Within LAK, Ga3AlPAs3 (Amm2) (-0.75% biaxial strain in the (001) plane) is found to have an energy relative to the unstrained cell of 0.989 meV/atom and a mean in-plane stress, positive in tension of -1.076 GPa.

Within PET-OMat-S (machine-learned potential), Zr2Au3Ag (P4mm) is found to have a volume of 19.1 Å³ per atom.

Measurements on Pb3Bi2S6 (Cmcm) find a volume of 25.89 Å³/atom (diffraction). Within rVV10, Pb3Bi2S6 (R-3m) is found to have a volume of 27.1 Å³ per atom.

Within DD-PBE0, ordered CaS0.5Se0.5 (R-3m) (+1.5% uniaxial deformation along [0001]) is found to have a calculated band gap of 3.33 eV.

Within PBEsol+DMFT, BaSr2NiO4 (C2/c) (under 5 GPa pressure) is found to have a calculated band gap of 2.90 eV.

BaSrPdGa (R3m) (at 2 GPa) was studied in DFT (r2SCAN) (remark: without LO-TO splitting), where its top optical phonon equals 190 cm⁻¹.

Within optB86b-vdW+U, EuIrGe2 (R-3m) is found to have a volume of 20.5 Å³ per atom.

Ag2CdZrSe2Te2 (Fmm2) was studied in DFT (PBEsol), where its volume equals 29.6 Å³ per atom.

Within GAM, Cs2SnCl3Br (I4mm) is found to have a calculated smallest direct gap of 1.767 eV.

Sr2ZrO4 (Pbam) was studied in hybrid DFT (HSE06), where its calculated smallest direct gap equals 5.112 eV.

Within DFT (r2SCAN), Sr2AgAuO4 (C2/m) (remark: doubtful) is found to have a static permittivity of 16.1.

NbPd2 (Immm) was studied in PET-OMAD-S (machine-learned potential), where its volume equals 15.3 Å³ per atom.

ordered Cs0.4Li0.6At (C2/m) (ε_biax = +2.4% in the (100) plane) was studied in hybrid DFT (HSE06) (remark: without LO-TO splitting), where its top optical phonon equals 277 cm⁻¹.

B20 cobalt monosilicide (P2_13) (-1.2% uniaxial deformation along [110]) was studied in DFT (PBEsol), where its volume equals 10.5 Å³ per atom.

AuGeP (R3m) was studied in PET-OMat-S (machine-learned potential), where its volume equals 18.9 Å³ per atom.

ordered VGe0.5Sn0.5 (Pmm2) was studied in rev-vdW-DF2, where its energy of formation equals 0.15 eV per atom.